Computed values

Calculations on zinc-blende CdTe (biaxially strained by -0.5% in the (001) plane) with PET-MAD-S 1.6+D3(BJ) (machine-learned potential) yield an average volume per atom of 34.4 Å^3/atom. Experiment gives unstrained CdTe (F-43m) a volume of 34.01 Å³/atom (diffraction).
Calculations on delafossite CuInO2 in R-3m with GGA-PBEsol yield an a-axis lattice constant of 3.299 Å, a unit-cell edge length c of 17.37 Å, a mass density of 6.399 g cm⁻³ and an average nearest-neighbor distance of 1.922 Å. In experiments on CuInO2 (R-3m), a = 3.292, c = 17.388 Å (delafossite).
Calculations on Ca2Bi in I4/mmm with PET-OMAD-S (machine-learned potential) yield an average volume per atom of 32.0 Å^3/atom. Experimentally, it has a volume of 30.71 Å³/atom (diffraction).
With LAK, we obtain for BeTe in F-43m (biaxially strained by +1.6% in the (001) plane) a theoretical minimum direct band gap of 3.961 eV. In experiments on unstrained BeTe (zinc blende, F-43m), the smallest direct gap is 4.1 eV (300 K, optical reflection).
Calculations on Ti2CuAl in I4/mmm with MACE-MPA-0 (machine-learned potential) yield a C44 of 94.84 GPa, a polycrystalline Poisson's ratio ν (Hill average) of 0.311, a longitudinal acoustic velocity (polycrystalline average) of 5.797 km s⁻¹, a vt (polycrystal) of 3.039 km s⁻¹ and an elastic Debye temperature θD of 407.0 K.
With TPSS, we obtain for BeO in F-43m an energy relative to wurtzite of 6.43 meV atom⁻¹.
With GGA-PBEsol, we obtain for VSe in P63/mmc (remark: not the ground state) an average volume per atom of 16.6 Å^3/atom. Experimentally, VSe (P63/mmc) has a volume of 16.59 Å³/atom (diffraction).
With revPBE+D3(BJ), we obtain for ZnO in F-43m (3 GPa) a theoretical band gap of 0.82 eV. Measurements on ZnO (zinc blende, F-43m) at ambient pressure find a band gap of 3.27 eV.
With r²SCAN, we obtain for B2 MgAg in Pm-3m an average volume per atom of 17.9 Å^3/atom. When it is measured, the volume is 16.85 Å³/atom (diffraction).
Calculations on antifluorite Rb2Se in Fm-3m (+1.5% biaxial strain in the (001) plane) with SevenNet-0 (machine-learned potential) yield an average volume per atom of 45.6 Å^3/atom. As measured, unstrained Rb2Se (Fm-3m) has a volume of 42.97 Å³/atom (diffraction).
Calculations on LiTaF6 in R-3 with GGA-PBEsol yield a theoretical band gap of 6.28 eV.
With GGA-PBEsol, we obtain for Sr2ZnAs2 in I4/mmm an average volume per atom of 31.0 Å^3/atom.
Calculations on ZnSe in F-43m (fixed ZnS cell) with PBE0@PBE yield a theoretical minimum direct band gap of 3.853 eV. When unstrained ZnSe (wurtzite, P63mc) is measured, the band gap is 2.8 eV (300 K, direct).
Calculations on θ-TaN with PET-OMat-S (machine-learned potential) yield a lowest optical phonon frequency at Γ (imaginary shown as negative) of 502.5 cm⁻¹.
Calculations on Rb2PdC2 in P-3m1 (fixed K2PdC2 cell) with SCAN yield a theoretical minimum direct band gap of 1.800 eV. As measured, unstrained Rb2PdC2 (P-3m1) has a smallest direct gap of 2.77 eV (powder, diffuse reflectance).
Calculations on TiAlN2 in I-42d with PET-OMAD-S (machine-learned potential) yield a Voigt–Reuss–Hill shear modulus of 77.14 GPa, a Hill-averaged Young's modulus of 204.4 GPa, a C11 of 260.2 GPa, a C12 of 164.1 GPa, a C13 of 162.3 GPa and a C33 of 251.7 GPa. Experimentally, Ti0.5Al0.5N (alloy) has a Young's modulus of 450 GPa (film, sputtered coating, approximate value, residual stress -1.5 GPa).